First-principles data

## Ir$_4$Zn$_3$Si [I4/mmm]
r2SCAN results
a-axis lattice constant: 4.205 Å
lattice constant c: 12.01 Å

## hexagonal perovskite CsVCl$_3$
HSE06 results
remark: not the ground state
a-axis lattice constant: 7.360 Å
lattice constant c: 6.263 Å
crystallographic density D$_x$: 3.280 g/cm³
average nearest-neighbor distance ⟨d$_{NN}$⟩: 2.737 Å
minimum interatomic distance: 2.501 Å
experiment: a = 7.23, c = 6.03 Å (hexagonal, CsNiCl3 type)

## VMo [Pmmn]
r2SCAN results
a-axis lattice constant: 3.076 Å
b lattice parameter: 4.367 Å
lattice constant c: 8.570 Å

## VSn$_2$Se$_6$ [R$\bar{3}$]
r2SCAN+D3(BJ) results
a-axis lattice constant: 6.554 Å
lattice constant c: 17.55 Å
crystallographic density D$_x$: 5.816 g/cm³
average nearest-neighbor distance ⟨d$_{NN}$⟩: 2.551 Å
mean interlayer d-spacing: 5.851 Å

## Ti3Ir2Ge3 [P-62m], Al substituting for Ge, 1 in 9
r2SCAN results
a-axis lattice constant: 7.041 Å
lattice constant c: 2.927 Å
average of the 10 shortest interatomic distances from the doping site: 2.793 Å
volume change per atom: -0.340 %

## Ta$_4$NbC$_4$ [I4/m]
r2SCAN results
a-axis lattice constant: 6.994 Å
lattice constant c: 4.474 Å

## ScMo$_5$ [Cmmm]
r2SCAN results
a-axis lattice constant: 4.460 Å
b lattice parameter: 9.673 Å
lattice constant c: 4.507 Å
crystallographic density D$_x$: 8.962 g/cm³
average nearest-neighbor distance ⟨d$_{NN}$⟩: 2.711 Å
minimum interatomic distance: 2.650 Å

## Cu2C3S3 [P-1], Si substituting for C (site 3 of 3), 8.33% Si
r2SCAN results
a-axis lattice constant: 4.027 Å
b lattice parameter: 7.951 Å
lattice constant c: 8.316 Å
average of the 2 shortest interatomic distances from the doping site: 1.804 Å
volume change per atom: 2.226 %

## Mg$_2$YAu [F$\bar{4}$3m], Sc incorporated on the Y sublattice, 1 in 8
r2SCAN results
a-axis lattice constant: 6.953 Å
average of the 8 shortest interatomic distances from the doping site: 2.902 Å
volume change per atom: -1.187 %

## SrIrSi$_2$Ge [Fmm2]
r2SCAN results
a-axis lattice constant: 6.091 Å
b lattice parameter: 6.113 Å
lattice constant c: 10.14 Å
crystallographic density D$_x$: 7.186 g/cm³
average nearest-neighbor distance ⟨d$_{NN}$⟩: 2.565 Å
average nearest-neighbor distance for germanium atoms: 2.484 Å

## ordered RbCl$_{0.75}$Br$_{0.25}$ [I4/mmm], Ba incorporated on the Rb sublattice (next to 2 Br and 4 Cl), 1 in 16
r2SCAN results
a-axis lattice constant: 6.729 Å
lattice constant c: 13.43 Å
average of the 6 shortest interatomic distances from the doping site: 3.180 Å
volume change per atom: 1.171 %

## Ruddlesden-Popper Ba2ZrO4 [I4/mmm], Sn substituting for Zr, 1 in 5
r2SCAN results
a-axis lattice constant: 4.185 Å
lattice constant c: 13.46 Å
average of the 6 shortest interatomic distances from the doping site: 2.084 Å
volume change per atom: -0.667 %

## cubic Laves phase NbCr$_2$, Sc incorporated on the Nb sublattice, 1 in 8
r2SCAN results
a-axis lattice constant: 6.926 Å
average of the 16 shortest interatomic distances from the doping site: 2.906 Å
volume change per atom: 0.553 %

## ordered Ag$_2$Cu$_2$TiSe$_{0.5}$S$_{3.5}$ [Cm], far pair
HSE06 results
a-axis lattice constant: 24.88 Å
b lattice parameter: 7.935 Å
lattice constant c: 7.946 Å
shortest Se–Se distance: 7.074 Å

## IrCo$_4$ [I4/mmm]
PBEsol results
a-axis lattice constant: 2.561 Å
lattice constant c: 17.10 Å
crystallographic density D$_x$: 12.67 g/cm³
average nearest-neighbor distance ⟨d$_{NN}$⟩: 2.463 Å
minimum interatomic distance: 2.438 Å

## ordered Cs$_2$AuAs$_{0.5}$Sb$_{0.5}$ [Amm2], Se incorporated on the Sb sublattice, 1 in 4
r2SCAN results
a-axis lattice constant: 6.891 Å
b lattice parameter: 11.32 Å
lattice constant c: 7.954 Å
average of the 2 shortest interatomic distances from the doping site: 2.661 Å
volume change per atom: -2.457 %

## Nb$_2$AlC MAX phase, F incorporated on the C sublattice, 1 in 8
r2SCAN results
a-axis lattice constant: 3.076 Å
lattice constant c: 14.23 Å
average of the 6 shortest interatomic distances from the doping site: 2.350 Å
volume change per atom: 0.054 %

## ScMnFeB$_2$ [I$\bar{4}$m2]
PBEsol results
a-axis lattice constant: 3.361 Å
lattice constant c: 9.032 Å

## ordered TaMoS$_{3.5}$Se$_{0.5}$ [Cm]
r2SCAN+D3(BJ) results
a-axis lattice constant: 25.20 Å
b lattice parameter: 3.272 Å
lattice constant c: 5.676 Å
crystallographic density D$_x$: 6.239 g/cm³
average nearest-neighbor distance ⟨d$_{NN}$⟩: 2.431 Å
β (conventional cell): 102.9 deg

## RhCo3 [P63/mmc]
r2SCAN results
a-axis lattice constant: 5.130 Å
lattice constant c: 4.088 Å

## Mg3Ga [R-3m], Si substituting for Ga (site 1 of 2), 1 in 8
r2SCAN results
a-axis lattice constant: 6.090 Å
lattice constant c: 29.77 Å
average of the 12 shortest interatomic distances from the doping site: 3.024 Å
volume change per atom: -0.621 %

## Ca4LaB3O10 [Cm]
HSE06 results
a-axis lattice constant: 8.156 Å
b lattice parameter: 16.08 Å
lattice constant c: 3.633 Å
β (conventional cell): 101.5 deg
experiment: a = 8.166, b = 16.076, c = 3.631 Å (295 K, powder XRD, on the paper's own axes)

## Pt$_2$GeBi [Pbcm]
PBEsol results
a-axis lattice constant: 7.793 Å
b lattice parameter: 7.278 Å
lattice constant c: 5.510 Å
crystallographic density D$_x$: 14.28 g/cm³
average nearest-neighbor distance ⟨d$_{NN}$⟩: 2.617 Å
minimum interatomic distance: 2.530 Å

## MoAs$_2$ [C2/m]
r2SCAN results
a-axis lattice constant: 9.069 Å
b lattice parameter: 3.325 Å
lattice constant c: 7.742 Å
β (conventional cell): 119.3 deg
experiment: a = 9.064, c = 7.718 Å (monoclinic, single crystal, X-ray diffraction, on the paper's own axes)

## V$_5$W$_2$Cr [I4/mmm], Cu incorporated on the Cr sublattice, 1 in 4
r2SCAN results
a-axis lattice constant: 4.270 Å
lattice constant c: 11.97 Å
average of the 8 shortest interatomic distances from the doping site: 2.625 Å
volume change per atom: 0.261 %

## güggenite (MgCu$_2$O$_3$)
r2SCAN results
a-axis lattice constant: 4.023 Å
b lattice parameter: 9.345 Å
lattice constant c: 3.177 Å
experiment: a = 4, b = 9.35, c = 3.19 Å (diffraction, on the paper's own axes)

## TiV$_5$W$_2$ [I4/mmm], Ta incorporated on the Ti sublattice, 1 in 4
r2SCAN results
a-axis lattice constant: 6.125 Å
lattice constant c: 6.114 Å
average of the 8 shortest interatomic distances from the doping site: 2.656 Å
volume change per atom: 0.323 %

## AlB2-type YB$_2$, Cr incorporated on the Y sublattice, 1 in 8
r2SCAN results
a-axis lattice constant: 3.251 Å
lattice constant c: 3.802 Å
average of the 12 shortest interatomic distances from the doping site: 2.604 Å
volume change per atom: -4.520 %

## BiGaSe$_3$ [P2$_1$/m]
HSE06 results
a-axis lattice constant: 7.828 Å
b lattice parameter: 3.922 Å
lattice constant c: 10.23 Å
crystallographic density D$_x$: 5.452 g/cm³
average nearest-neighbor distance ⟨d$_{NN}$⟩: 2.552 Å
β (conventional cell): 91.02 deg

## stannite ZnCu₂GeS₄, silicon atom occupying a copper lattice site (Si_Cu), 1 of 10 replaced
r2SCAN results
a-axis lattice constant: 5.335 Å
lattice constant c: 10.74 Å
average of the 4 shortest interatomic distances from the doping site: 2.150 Å
volume change per atom: 3.195 %

## ordered Ga$_{0.75}$Al$_{0.25}$As [P3m1]
r2SCAN results
a-axis lattice constant: 3.998 Å
lattice constant c: 26.35 Å

## KGaPo$_2$ [I4/mcm], Ge incorporated on the Ga sublattice, 1 in 8
r2SCAN results
a-axis lattice constant: 8.836 Å
lattice constant c: 7.176 Å
average of the 4 shortest interatomic distances from the doping site: 2.826 Å
volume change per atom: -0.285 %